With MS-PBEl, we obtain for the point defect Cu_i^0 in 4H-germanium carbide (space group P63mc) (cell size N_atoms = 32) a calculated maximum gap around the Fermi energy of 2.088 eV and a calculated energy gap between occupied and unoccupied states of 0.000 eV. Calculations on the point defect V_Ti^0 (site 4 of 4) in trigonal Ti4CuAl5 (space group P3m1) (cell size N_atoms = 40) with DFT (r2SCAN) yield a DOS near EF (about ±0.4 eV) of 0.679 states/eV per atom. Calculations on the point defect Se_Cl in tetragonal thorium nitride chloride (space group P4/nmm) (1 out of 16) with hybrid DFT (HSE06) yield a calculated maximum gap around the Fermi energy of 3.391 eV, a calculated energy gap between occupied and unoccupied states of 0.000 eV, a M_tot per cell of 1 μ_B and a maximum spin magnetic moment on a single atom of 0.227 μ_B. Experiment gives undoped ThNCl (P4/nmm) a band gap of 3.79 eV (UV-vis diffuse reflectance). With DFT-PBEsol, we obtain for orthorhombic Sr5Ca (space group Pmmn) a volume of 49.8 Å³/atom. With rMS-RPBEl, we obtain for a (001) thin film of Pt6Ni2Al (film thickness ~8 Å, plane indexed on the ordered lattice, Pd replacing the outermost Pt atoms) a calculated E_gap of 0.00 eV. With DFT (r2SCAN), we obtain for the point defect Ir_Sc^0 in trigonal Sc3Ir2Ga3 (space group P31m) (cell size N_atoms = 24) an average displacement of first-nearest-neighbor atoms away from the defect site of -0.185 Å and a maximum host-atom displacement Δr_max of 0.637 Å. Calculations on the point defect Ga_Al in tetragonal TiTaAl2 (space group P4/mmm) (1 out of 16) with BEEF-vdW yield a substitutional energy of 0.10 eV. With hybrid DFT (HSE06), we obtain for orthorhombic Zr2TaVNb12 (space group Imm2) (remark: doubtful: it includes the strain energy of another functional's geometry) a ZrTaNb6–ZrVNb6 mixing energy (Amm2 endmembers as reference) of -1.446 meV per atom. With DFT-PBEsol, we obtain for the tetragonal MgMnPd6(100) surface (space group I4mm) (t_film = 9.7 Å) a mean distance to the closest neighbouring atom of 2.687 Å, a slab thickness between the outermost nuclei of 7.825 Å and a minimum interatomic distance of 2.639 Å. Calculations on the point defect V_Co^0 (site 2 of 3) in monoclinic Fe5Co3B8 (space group Pm) (relative to the pure elements, supercell of 32 atoms) with r2SCAN+rVV10 (remark: doubtful: it includes the strain energy of another functional's geometry) yield an energy of formation of 1.62 eV. Calculations on the monoclinic Pd8AgGa2(110) surface (space group C2/m) (t_film = 3.8 Å) with DFT (r2SCAN) yield a calculated E_gap of 0.00 eV. With DFT-PBEsol, we obtain for the tetragonal TaCo2Ni(100) surface (space group I-4m2) (t_film = 7.2 Å) a surface energy of 3.15 J/m². Calculations on the point defect Sn_Mg in tetragonal SrMgIn2Al (space group I-4m2) (1 out of 5) with DFT-PBEsol yield a DOS near EF (about ±0.4 eV) of 0.320 states/eV per atom. Calculations on the tetragonal Mg2Rh2Zn(101) surface (space group P4/mbm) (t_film = 13.2 Å) with HSE12s yield a calculated E_gap of 0.00 eV. With r2SCAN+rVV10, we obtain for the point defect I_S (site 1 of 6) in monoclinic Na2In2SiS6 (space group Cc) (1 out of 24) a M_tot per cell of 1 μ_B and a maximum spin magnetic moment on a single atom of 0.244 μ_B. Calculations on tetragonal Rb2KMnF6 (space group I4/m) with DFT-PBEsol yield a maximum spin magnetic moment on a single atom of 3.328 μ_B. Calculations on the point defect Sb_Sn in tetragonal SnSi5C6 (space group P-4m2) (1 out of 4) with BLYP (remark: doubtful: it includes the strain energy of another functional's geometry) yield a substitutional energy of 1.69 eV. Calculations on a neutral Hf-on-Ti antisite (site 1 of 4) in HfTi9Ge6 (space group P312) (32-atom cell, from the pure elements) with r2SCAN+SOC (remark: doubtful: it includes the strain energy of another functional's geometry) yield an energy of formation of -0.12 eV. With DFT (r2SCAN), we obtain for Fe substituting for V in VRh3 (space group Pm-3m) (25% Fe) a DOS near EF (about ±0.4 eV) of 0.732 states/eV per atom, a spin polarization near EF of 6.73 %, a M_tot per cell of 4.065 μ_B and a maximum spin magnetic moment on a single atom of 3.470 μ_B. Calculations on the point defect Sn_Lu in monoclinic lutetium orthovanadate (space group C2/c) (1 out of 4) with DFT (r2SCAN) yield a cell parameter a of 7.031 Å, a unit-cell parameter b of 10.97 Å, a c-axis lattice parameter of 4.970 Å, an average distance from the dopant site to its 8 nearest neighbors of 2.277 Å and a lattice volume change on a per-atom basis of -1.100 %. With vdW-DF-C09, we obtain for monoclinic Y4CoIrPd (space group P2/m) a calculated E_gap of 0.00 eV. With BEEF-vdW, we obtain for cubic Ra2SrPtO6 (space group Fm-3m) a DOS near EF (about ±0.4 eV) of 0.716 states/eV per atom. With DFT (r2SCAN), we obtain for the point defect Al_Ti^0 (site 4 of 5) in trigonal Ti5Cu3Al2 (space group P3m1) (cell size N_atoms = 40) an average displacement of first-nearest-neighbor atoms away from the defect site of -0.015 Å and a maximum host-atom displacement Δr_max of 0.059 Å. With r2SCAN+D3(BJ)+SOC, we obtain for hexagonal Ta3TeI7 (space group P63mc) a volume of 32.2 Å³/atom.